PBE+U run on Bi₃Cr₂MnO₉ (Cmc2₁) finished: cell volume per atom = 14.2 Å^3/atom
PBEsol run on quartz-type AsGaO₄, (112̄0) plane strained biaxially by +3% finished: electron effective mass = 0.45 m0
r²SCAN run on O₃PbTe (P2₁/m), uniaxial strain ε = +2% along [010] finished: hole effective mass (harmonic mean over directions) = 2.660 m0, strain energy Es = 1.279 meV per atom, uniaxial stress σ (positive in tension) = 1.270 GPa
MACE-MPA-0 (machine-learned potential) run on cubic SnTiO3 (Pm-3m) finished: cell volume per atom = 12.3 Å^3/atom
LDA run on PbGeSe3 (Cm) finished: formation energy per atom = -0.17 eV per atom
PBE run on C (Fd-3m) finished: cell volume per atom = 5.7 Å^3/atom; vs lab value: volume 5.67 Å³/atom (293 K, diffraction)
PBEsol run on Ba₂O₆SnTi (P4/mmm), (100) plane strained biaxially by -1.6% finished: cell volume per atom = 13.1 Å^3/atom
PBE+D3(BJ) run on CuIn (R3̄m) finished: cell volume per atom = 17.6 Å^3/atom
PBE+U run on ClCuF (F4̄3m) finished: magnetic moment = 0.33 μB per atom
r²SCAN run on AlAsGaSb (Pmm2), cell parameters taken from GaAlPSb finished: lowest zone-center optical phonon frequency (negative if imaginary) = 67.60 cm⁻¹
r²SCAN run on B₂CaMn₂O₆ (I4/mcm) finished: largest single-site spin moment (m_max) = 4.500 μB
PBE+D3(BJ) run on AlGaIn₂P₄ (P1), P1 atomic arrangement with 58% mixed pairs finished: total energy with respect to the Cm configuration with 46% unlike-atom pairs = -11.48 meV per atom
PBE run on BaNiS₂ (P4/nmm) finished: cell volume per atom = 21.7 Å^3/atom; vs lab value: volume 21.82 Å³/atom (diffraction)
PBE run on C₃HfNbTa (P3̄m1), P3̄m1 atomic arrangement with 33% mixed pairs finished: formation energy per atom = -0.78 eV per atom
MACE-MPA-0 (machine-learned potential) run on NbO2 (I41/a) finished: cell volume per atom = 12.2 Å^3/atom
PET-OMat-S (machine-learned potential) run on AlGa₃N₂P₂ (Cm), uniaxial strain ε = -1.6% along [010] finished: strain energy Es = 2.307 meV per atom, uniaxial stress σ (positive in tension) = -2.860 GPa
PBE+D3(BJ) run on AsSbSe₂Te, atomically thin sheet finished: computed direct gap Eg,dir = 0.699 eV
PBE run on AlAuO₂ (P3m1) (remark: doubtful: it relaxed to a cell whose proportions differ from the given one's by over 8%) finished: formation energy per atom = -1.34 eV per atom
LAK run on cubic perovskite F₃MgRb (Pm3̄m) finished: formation energy per atom = -3.66 eV per atom
PBEsol run on Li₄O₁₀Si₂TiZr (P4mm), (001) plane strained biaxially by +2.4% finished: cell volume per atom = 10.7 Å^3/atom
vdW-DF-cx run on Ir₃Nb (Pm3̄m) finished: computed bandgap energy = 0.00 eV
PBEsol run on Mo₂NbW₂ (Fmm2), (001) plane strained biaxially by +0.75% finished: D(E) averaged from about 0.2 eV below to about 0.2 eV above EF = 0.481 states/eV per atom, strain energy Es = 2.242 meV per atom, mean in-plane normal stress in the tension-positive convention = 3.271 GPa
PBE run on BaBi₂CaGa₂ (P2/m), uniaxial strain ε = +1.2% along [100] finished: computed bandgap energy = 0.00 eV
PET-MAD-S 1.6 (machine-learned potential) run on tungstenite (S₂W) (P6₃/mmc) (remark: doubtful: it includes the strain energy of another functional's geometry) finished: formation energy per atom = -0.94 eV per atom; vs lab value: formation enthalpy -62 kcal/mol (298 K)